DFT results

| formula | space group | case | method | calculated minimum direct band gap [eV] | observed |
|---|---|---|---|---|---|
| ScNbO4 | P-4m2 | - | DFT-LDA | 2.078 | ScNbO4 (P2/c): optical gap = 4.8 eV (from a fit with excitons, not a Tauc plot, at room temperature, by diffuse reflectance, on a powder) |
| orthorhombic TiSiO4 (titanium orthosilicate) | #65 | - | GGA-PBE | 1.062 | - |
| monoclinic Pb4S4SeZn | #8 | lattice fixed to that of Pb4CdS4Se | GGA-PBEsol | 0.928 | - |
| monoclinic BGa2P3 | #9 | - | GGA-PBE | 1.487 | - |
| tetragonal Ba2O6TiZr | #123 | uniaxial strain ∥ [110]: +1.5% | AM05 | 1.949 | - |
| GeSi7C8 | P3m1 | - | GFN1-xTB (tight binding) | 3.053 | - |
| trigonal Al2InN3 | #164 | biaxially strained by +2% in the (0001) plane, cell otherwise fixed | HSE06@PBE | 3.417 | - |
| tetragonal GaN2Y | #141 | - | MS2 | 1.866 | - |